Calculated properties

Formula	Symmetry	System	Functional	Remark	Result	measured
RbMg4Sb3	P4/mmm	-	HSE06	-	computed largest E_g near the Fermi energy 1.339 eV; computed gap between the highest occupied and lowest unoccupied levels 1.339 eV	-
orthorhombic Ag1 Ga1 Mg2 S2 Se2	Fmm2	-	HSE06	-	median optical transition energy 7.279 eV; excess enthalpy over a mechanical mixture of I-42m Mg2AgGaS4 and I-42m Mg2AgGaSe4 6.206 meV per atom	-
(100) tetragonal Ag2 Ca3 surface	P4/mbm	16.0 Å film	PBEsol	doubtful	density of states within about 0.2 eV of the Fermi energy 0.669 states/eV per atom	-
tetragonal H5 Mg1 Rb3	I4/mcm	substitutional sodium on the rubidium site (8-fold site), 1 in 12	SCAN+rVV10	-	substitution energy 0.4 eV	-
trigonal Mg2 Mn1 Pd3	P-3m1	-	PBEsol+DMFT	not the ground state	highest long-lived on-site d-electron moment in the paramagnetic (PM) phase 3.829 μ_B; largest equal-time local magnetic moment of any d shell 3.905 μ_B	-
hexagonal Ga1 In1 S3	P6_1	substitutional tin on the indium site, 1 in 6	DD-r2SCANH	-	computed largest E_g near the Fermi energy 1.522 eV; computed gap between the highest occupied and lowest unoccupied levels 1.203 eV; M_tot per cell 1 μ_B; maximum spin magnetic moment on a single atom 0.227 μ_B	undoped Ga1 In1 S3 (P61): band gap 2.73 eV (imaging spectroscopic ellipsometry)
(10-10) hexagonal Ni1 Pd1 Sn1 surface	P-62m	12.2 Å film	PBEsol	-	density of states within about 0.2 eV of the Fermi energy 0.470 states/eV per atom	-
orthorhombic Ir1 O8 Ti2 W1	Cmm2	-	SCAN+rVV10	-	density of states within about 0.4 eV of the Fermi energy 0.200 states/eV per atom	-